Computed values

Within PET-OMAD-S (machine-learned potential), Cu3As (Pm-3m) is found to have a V/N of 23 A^3/atom. As measured, Cu3As (P-3c1) has a volume of 13.48 Å³/atom (diffraction).

Within HSEsol, TiRu4Zn2Ge (P4/mmm) is found to have a V/N of 13 A^3/atom.

Within HSE06, EuGe2 (I4/mmm) is found to have a V/N of 28 A^3/atom.

Ta (Im-3m) was studied in HISS+SOC, where its V/N equals 18 A^3/atom. As measured, it has a volume of 18.01 Å³/atom (diffraction).

Within SevenNet-0 (machine-learned potential), GdRhH6 (R-3m) is found to have a V/N of 9 A^3/atom.

Within PBEsol, Al4GaP3Se3 (Pmm2) is found to have a V/N of 22 A^3/atom.

TaMoCoPt (P-1) was studied in r²SCAN, where its V/N equals 14 A^3/atom.

YInGaAlN4 (Pm) was studied in LDA, where its V/N equals 13 A^3/atom.

δ-Pd2Al3 (P-3m1) (at 1.5 GPa) was studied in optB88-vdW, where its V/N equals 16 A^3/atom.

Ba2WO5 (Pnma) (+2.4% uniaxial strain along [100]) was studied in PBEsol, where its V/N equals 15 A^3/atom.

Within PET-OMAD-S (machine-learned potential), CaCdV2O7 (C2) is found to have a V/N of 14 A^3/atom.

Within r2SCAN+SOC, Ag2BiAsO6 (C2) is found to have a V/N of 14 A^3/atom.

Within optB86b-vdW, BaMgAg2In2 (P-3m1) is found to have a V/N of 26 A^3/atom.

SrHfV2O8 (C2/m) (-0.75% uniaxial strain along [001]) was studied in vdW-DF2, where its V/N equals 16 A^3/atom.

LaZrAu2Ge2 (P-3m1) was studied in r²SCAN, where its V/N equals 21 A^3/atom.

Si3C (Imm2) (-1.5% biaxial strain in the (001) plane) was studied in vdW-DF3-opt2, where its V/N equals 15 A^3/atom.

In4Ga2P3As3 (P3m1) was studied in r²SCAN, where its V/N equals 25 A^3/atom.

Y2Ir2Li (Immm) was studied in HSE06, where its V/N equals 20 A^3/atom.

Within PBEsol, Mg2Cd3S4Se (R3m) (+1.5% biaxial strain in the (10-10) plane) is found to have a V/N of 25 A^3/atom.

Within r2SCAN+SOC, Fr6H2BrCl3 (Cm) (+3% biaxial strain in the (100) plane) is found to have a V/N of 44 A^3/atom.

Mg2Zn4S5Te (P3) was studied in LDA, where its V/N equals 21 A^3/atom.

Within r2SCAN-L, TaCo2Ni (P4/mmm) is found to have a V/N of 12 A^3/atom.

ZrTaNbSi6 (P2) was studied in BLYP, where its V/N equals 16 A^3/atom.

Within HSE06, YCu3Si2 (Cmmm) is found to have a V/N of 15 A^3/atom.

Ca4MgZnO6 (C2/m) was studied in r²SCAN, where its V/N equals 12 A^3/atom.

BaCaO2 (Pmma) was studied in r²SCAN, where its V/N equals 18 A^3/atom.

Zn5SSe2Te2 (I4mm) was studied in vdW-DF-C09, where its V/N equals 21 A^3/atom.

Within PBEsol, NbHfC (P3m1) is found to have a V/N of 15 A^3/atom.

Zr2AgAl (P4/mmm) (+0.5% uniaxial strain along [110]) was studied in PET-OMAD-S (machine-learned potential), where its V/N equals 19 A^3/atom.

Within HSE06, YRuCu (Imma) (-2% biaxial strain in the (001) plane) is found to have a V/N of 17 A^3/atom.

Within r²SCAN, Ba2Se3 (P-1) is found to have a V/N of 34 A^3/atom.

Within BLYP, KI2 (C2/m) is found to have a V/N of 60 A^3/atom.